DFT results

La3Y2ScO6 in C2/m; GGA-PBEsol; volume per atom: 19.9 A^3/atom
tetragonal RuHf2 in I4/mmm, no. 139; r2SCAN meta-GGA; volume per atom: 18.4 A^3/atom
CuAgHgSiS4 in Pc; HSE06 hybrid DFT; volume per atom: 21.0 A^3/atom
orthorhombic MgBaSi in Pnma, no. 62; rSCAN; volume per atom: 28.0 A^3/atom; vs measured: MgBaSi (P4/nmm): volume = 27.88 Å³/atom (diffraction)
tetragonal Au5Ba2As3 in P-4m2, no. 115; r2SCAN meta-GGA; volume per atom: 24.1 A^3/atom
monoclinic VAlO3 in C2/m, no. 12; SevenNet-0 (machine-learned potential); volume per atom: 10.0 A^3/atom
TaNbMo2Co10Al2 in Imm2; GGA-PBEsol; volume per atom: 11.8 A^3/atom
triclinic Cd2SiGePAs3 in P1, no. 1; PET-MAD-S 1.6+D3(BJ) (machine-learned potential); volume per atom: 23.5 A^3/atom
tetragonal Al2In2CaSrSe8 in P422, no. 89; r2SCAN meta-GGA; volume per atom: 28.1 A^3/atom
tetragonal Al4GaN2P3 in I-4m2, no. 119; r²SCAN+D3(BJ); volume per atom: 15.6 A^3/atom
Ca3V2O8 in C2/m; HSE06 hybrid DFT; volume per atom: 13.1 A^3/atom
monoclinic Pb3Hg2Mg2GeAs8 in C2, no. 5; r2SCAN meta-GGA; volume per atom: 28.5 A^3/atom
ZrTiN in C2/m; GGA-PBEsol; volume per atom: 14.0 A^3/atom
tetragonal Fe8S4Te3Se in I4mm, no. 107; r²SCAN+D3(BJ); volume per atom: 18.2 A^3/atom
LaYO3 in R-3; OFR2; volume per atom: 15.7 A^3/atom
rhombohedral AlSc2LaO6 in R3, no. 146; SevenNet-l3i5+D3(BJ) (machine-learned potential); volume per atom: 11.6 A^3/atom